DFT results

Calculations on HfZrTa2Se8 in P2/m with rev-vdW-DF2 yield a volume of 23 Å³/atom.

With WC, we obtain for Sr2TiSnO6 in Fm-3m a computed band gap of 3.1 eV.

Calculations on CdIn2SiO6 in P-6m2 with r2SCAN yield an energy of formation of -1.7 eV/atom.

Calculations on PtCoO2 in R-3m with PBEsol yield a volume of 10 Å³/atom.

With PBE, we obtain for Ta5VC6 in P-3m1 (under uniaxial strain of -1.5% in the [11-20] direction) a volume of 11 Å³/atom.

With PBE, we obtain for InGa2N3 in R3 (-2.4% equibiaxial strain in (0001)) a mean electron mass of 0.09 m_e.

With PET-OMAD-S (machine-learned potential), we obtain for WTi3N4 in P-3m1 an elastic constant C44 of 156.2 GPa.

Calculations on HgTe (mercury telluride) in P3221 (+1% equibiaxial strain in (0001)) with HSE06 yield a computed band gap of 1.3 eV. In experiments on unstrained HgTe (F-43m), the band gap is 0.0 eV (300 K).

Calculations on anyuiite (AuPb2) with PBE yield a density of states within about 0.2 eV of the Fermi level of 0.399 states/eV per atom.

With PBE+D3(BJ), we obtain for HgZnS2 in R3m (+2% biaxial strain in the (0001) plane) a volume of 23 Å³/atom.

With RPBE, we obtain for monoclinic InGaO3 a computed band gap of 1.6 eV. As measured, InGaO3 (C2/m) has a band gap of 3.3 eV (β-Ga2O3 type, approximate).

With PBE, we obtain for HfZrO4 in P21212 a volume of 13 Å³/atom.

Calculations on hcp Hf in P63/mmc with PET-OMat-S (machine-learned potential) yield a volume of 22 Å³/atom. As measured, it has a volume of 22.35 Å³/atom (diffraction).

Calculations on cubic double perovskite Sr2ZnMoO6 (-1% equibiaxial strain in (110)) with PBE yield an energy relative to the unstrained cell of 2.117 meV/atom and a mean in-plane stress, positive in tension of -2.466 GPa.

Calculations on Fe2PtNi in I4/mmm with PBE yield an energy of formation of -0.2 eV/atom.

Calculations on W6PtAl in P-4m2 with PET-OMat-S (machine-learned potential) yield an energy of formation of 0.0 eV/atom.

With PBEsol, we obtain for 4H-Ag in P63/mmc (started as P63/mmc) (remark: doubtful) a mean Fermi velocity of 13.54 10⁵ m/s.

Calculations on MgSnN2 (magnesium tin nitride) in R3m with revPBE+D3(BJ) yield a lowest optical phonon at the zone centre (negative if imaginary) of 115.5 cm⁻¹.

With PBE+D4, we obtain for P (phosphorus) in Cmce a volume of 18 Å³/atom. In the lab, it shows a volume of 19.03 Å³/atom (293 K, diffraction).

Calculations on SiGe in C2/c with PET-MAD-S 1.6 (machine-learned potential) yield an energy relative to the Pmma order of -2.676 meV/atom.

With HSE06@PBE, we obtain for Hf2Zr2S3Se5 in P3m1 (+3% biaxial strain in the (0001) plane) a computed smallest direct gap of 2.035 eV.

With MACE-MPA-0 (machine-learned potential), we obtain for In2S3 (indium sulfide) in R-3c (under biaxial strain of +2.4% in the (0001) plane, other dimensions fixed) an energy relative to the unstrained cell of 14.40 meV/atom and a mean in-plane stress, positive in tension of 3.987 GPa.

With PBE, we obtain for B2NP in R3m (ordering with Pm symmetry, 50% of pairs unlike) a computed band gap of 0.3 eV.

With PBE+D3(BJ), we obtain for ZrW2MoS8 in P-6m2 an energy of formation of -1.0 eV/atom.